Computed values

Task: estimate the rev-vdW-DF2 result for a free-standing 2D crystal of boron nitride (No. 42) (3L).
Answer: cleaving energy 0.37 J/m2

Q: What does PBE0@PBE give for a neutral Sn-on-S antisite (next to 2 Sn and 1 Zr) in ZrSnS4 (No. 74) (supercell size: 24 atoms)?
A: The calculated largest energy gap near the Fermi level is 1.833 eV and the calculated E_gap (HOMO-LUMO) is 1.833 eV.

Q: What does PBE+D3(BJ) give for beta-trisilicon tetranitride (0001) (No. 176) (5.8-Å-thick slab) (remark: doubtful: it includes the strain energy of another functional's geometry)?
A: The surface energy σ is 2.95 J/m2.
When Si3N4 (phase not stated) is measured, the mean surface energy is 1.8 J/m² (clean powder).

Q: What does GGA-PBE give for Ge5Si (11-20) (No. 156) (6.0 Å film with H-terminated surfaces)?
A: The calculated electronic band gap is 1.27 eV.

Task: estimate the GGA-PBE result for W on the Ti site in C54 titanium disilicide (substitution level 1/12).
Answer: substitution energy 0.55 eV

Q: What does optB88-vdW give for PbGeCSi (No. 156)?
A: The electronic density of states near the Fermi level (within about 0.2 eV) is 0.121 states/eV per atom.

Task: estimate the PET-MAD-S 1.6 (machine-learned potential) result for LaThRu6B4 (P6/mmm).
Answer: volume per atom 13.6 Å3/atom

Q: What does r2SCAN+rVV10 give for TiBiRu2O6 (No. 146)?
A: The electronic density of states near the Fermi level (within about 0.4 eV) is 0.419 states/eV per atom, the spin polarization P close to the Fermi level is -62.54 % and the maximum atom-resolved spin moment is 0.542 μB.

Q: What does GGA-PBEsol give for the (11-20) surface of WSiC2 (R3m) (9.3 Å film)?
A: The ⟨dNN⟩ is 1.898 Å, the film thickness t from the outermost nuclear positions is 8.029 Å and the shortest interatomic contact is 1.804 Å.

Task: estimate the DFT-LDA result for a neutral Ti vacancy in TiNiSi2 (P4/mmm) (32-atom cell).
Answer: electronic density of states near the Fermi level (within about 0.4 eV) 0.500 states/eV per atom

Task: estimate the MACE-MPA-0+D3(BJ) (machine-learned potential) result for wurtzite gallium monophosphide (11-20) (5.8-Å-thick slab).
Answer: surface energy σ 0.91 J/m2
In experiments on GaP (zinc-blende, F-43m), the surface energy is 1.9 J/m² ((110) face).

Q: What does SevenNet-l3i5 (machine-learned potential) give for Th3B2C3 (110) (No. 10) (5.2-Å-thick slab)?
A: The surface energy σ is 0.73 J/m2.

Task: estimate the PET-OMAD-S (machine-learned potential) result for Hf2GeSi3N8 (Pm).
Answer: ΔEf -1.11 eV/atom

Q: What does MACE-MPA-0+D3(BJ) (machine-learned potential) give for Sn3S2Se4 (No. 8)?
A: The volume per atom is 24.5 Å3/atom.

Task: estimate the GGA-PBE result for a neutral Al-on-Sb antisite (site 1 of 5) in aluminium antimonide (No. 1) (supercell of 30 atoms, under antimony-rich conditions) (remark: doubtful: it includes the strain energy of another functional's geometry).
Answer: formation energy E_f 0.08 eV

Q: What does GGA-PBEsol give for vanadium aluminium carbide MAX phase (10-10) (12.5-Å-thick slab)?
A: The electronic density of states near the Fermi level (within about 0.2 eV) is 0.717 states/eV per atom.

Q: What does r²SCAN give for the neutral Al vacancy (next to 2 As and 2 P) in Al3P2As (No. 44) (supercell size: 30 atoms)?
A: The mean outward relaxation of the nearest neighbours around the defect is -0.113 Å and the displacement d_max of the most displaced host atom is 0.261 Å.

Task: estimate the GGA-PBEsol result for Ge on the Ga site in copper thiogallate (No. 31) (doped with 12.5% germanium) (remark: doubtful).
Answer: electronic density of states near the Fermi level (within about 0.4 eV) 0.139 states/eV per atom

Task: estimate the r²SCAN result for In on the Si site (site 1 of 2) in TaSiC2 (No. 156) (substitution level 1/8).
Answer: electronic density of states near the Fermi level (within about 0.4 eV) 0.169 states/eV per atom

Task: estimate the GGA-PBEsol result for the neutral Bi vacancy in β-potassium bismuth disulfide (supercell size: 28 atoms) (remark: doubtful: the moment doesn't fit the electron count, so bands are partly filled on this k-mesh).
Answer: calculated largest energy gap near the Fermi level 1.691 eV and calculated E_gap (HOMO-LUMO) 0.000 eV
Experimentally, undoped KBiS2 (R-3m) has a band gap of 1.55 eV (powder, diffuse reflectance).

Task: estimate the GGA-PBEsol result for hexagonal tungsten mononitride (11-20) (No. 187) (8.6-Å-thick slab).
Answer: workfunction 4.61 eV
Experiment gives WN (phase not stated) a work function of 5 eV (capacitor top electrode material).

Task: estimate the GGA-PBEsol result for AlBP2 (P3m1).
Answer: calculated electronic band gap 0.28 eV

Q: What does r²SCAN give for a film, in (001) orientation, of strontium monotelluride (thickness: approx. 13 Å)?
A: The lattice constant a is 4.740 Å, the ⟨dNN⟩ is 3.318 Å and the distance between the outermost atomic planes is 10.19 Å.

Task: estimate the PET-OMat-S (machine-learned potential) result for CuAu-ordered Ga2SbAs (P-4m2).
Answer: GH 33.10 GPa, isotropic Young's modulus in the Voigt–Reuss–Hill (VRH) scheme 81.70 GPa, mixing enthalpy with respect to F-43m GaSb and F-43m GaAs 26.77 meV per atom, ν (Hill average) 0.234, polycrystalline longitudinal sound velocity 4.285 km/s and aggregate shear-wave velocity VS 2.525 km/s